C3H9Br2IS [C2/c], at 4 GPa; PBEsol (remark: without LO-TO splitting); highest-frequency Γ mode without LO–TO splitting 3123 cm⁻¹
NaReF6 [R-3m, No. 166]; SevenNet-l3i5 (machine-learned potential) (remark: without LO-TO splitting); highest-frequency Γ mode without LO–TO splitting 638 cm⁻¹
LiGaC4N4 [P-43m, No. 215]; WC (remark: without LO-TO splitting); highest-frequency Γ mode without LO–TO splitting 2249 cm⁻¹
PtIr2Si2 [P-3m1, No. 164]; PET-OMat-S (machine-learned potential) (remark: without LO-TO splitting); highest-frequency Γ mode without LO–TO splitting 358 cm⁻¹
Ba3SrGe2O8 [Amm2]; rigid-ion Morse (force field) (remark: without LO-TO splitting); highest-frequency Γ mode without LO–TO splitting 791 cm⁻¹
mercuric bromide [Cmc2_1, No. 36], under 4.5 GPa; r²SCAN+D3(BJ) (remark: doubtful; without LO-TO splitting); highest-frequency Γ mode without LO–TO splitting 174 cm⁻¹
SnMgSSe, two-dimensional crystal, both in-plane lattice constants changed by +2.25%; r2SCAN (remark: without LO-TO splitting); highest-frequency Γ mode without LO–TO splitting 403 cm⁻¹
HfAg8 [I4/mmm]; PBEsol (remark: without LO-TO splitting); highest-frequency Γ mode without LO–TO splitting 153 cm⁻¹
Hf3Zr3PtSb2 [P-62m]; PET-OMat-S (machine-learned potential) (remark: without LO-TO splitting); highest-frequency Γ mode without LO–TO splitting 191 cm⁻¹
Ga2TeSe [P-6m2, No. 187]; HSE06+D3 (remark: without LO-TO splitting); highest-frequency Γ mode without LO–TO splitting 300 cm⁻¹
In4BNP4 [R3m]; MACE-MPA-0 (machine-learned potential) (remark: without LO-TO splitting); highest-frequency Γ mode without LO–TO splitting 569 cm⁻¹
In6Se5 [C2/m, No. 12]; PBEsol (remark: without LO-TO splitting); highest-frequency Γ mode without LO–TO splitting 148 cm⁻¹
Au2AgSb [P4/mmm, No. 123]; PET-OMat-S (machine-learned potential) (remark: without LO-TO splitting); highest-frequency Γ mode without LO–TO splitting 119 cm⁻¹
carbon dioxide [P4_2/mnm, No. 136], under 2 GPa; rVV10 (remark: without LO-TO splitting); highest-frequency Γ mode without LO–TO splitting 2309 cm⁻¹; vs experiment: CO2 (alpha-CO2 (cubic), Pa-3): highest zone-centre phonon 2344 cm⁻¹ (film, 65 K, infrared transmission spectroscopy)
TaCr4Al3 [P4/mmm, No. 123]; PBEsol (remark: without LO-TO splitting); highest-frequency Γ mode without LO–TO splitting 332 cm⁻¹
Sc2Co3Fe [P6_3/mmc, No. 194]; SevenNet-l3i5 (machine-learned potential) (remark: without LO-TO splitting); highest-frequency Γ mode without LO–TO splitting 272 cm⁻¹